Formula & Symmetry & Case & measured & Functional & Remark & Highest Γ-point phonon frequency [1/cm] \\
\hline
orthorhombic Ti₃NbN₄ & Pmm2 & - & - & SevenNet-0 (machine-learned potential) & without LO-TO splitting & 629 \\
cubic Y₂AgSn & Fm-3m & - & - & DFT (LDA) & without LO-TO splitting & 160 \\
triclinic ZnCd₂Al₂Se₆ & P1 & - & - & DFT-r2SCAN & without LO-TO splitting & 358 \\
orthorhombic Al₄CO₄ & Cmc2₁ & -0.5% (001) biaxial strain & - & r2SCAN+D3(BJ)-ATM & without LO-TO splitting & 932 \\
cubic MoIrGe & F-43m & - & - & DFT-PBEsol & without LO-TO splitting & 232 \\
trigonal ordered Ta₀.₅Nb₀.₅Mo₂ & P-3m1 & - & - & DFT-r2SCAN & without LO-TO splitting & 257 \\
spinel Ge₃N₄ & - & uniaxially strained by -1% along [001] & unstrained Ge3N4 (Fd-3m): highest zone-centre phonon 856 cm⁻¹ (powder, Raman spectroscopy) & DFT-r2SCAN & without LO-TO splitting & 859 \\
orthorhombic W₂Ru₃Ag₃ & Amm2 & - & - & DFT-PBEsol & without LO-TO splitting & 238 \\
Hf2WS3Se3 & P3m1 & - & - & r2SCAN+rVV10 & without LO-TO splitting & 347 \\
orthorhombic Ti₂IrSi₂ & Immm & - & - & DFT-HSE06 & without LO-TO splitting & 521 \\
rock-salt InN & Fm-3m & - & InN (F-43m): highest zone-centre phonon 457 cm⁻¹ (film, Raman scattering) & GFN1-xTB (tight binding) & without LO-TO splitting & 257 \\
rhombohedral BiAlF₆ & R-3 & under 8 GPa & - & DFT-PBEsol & without LO-TO splitting & 596 \\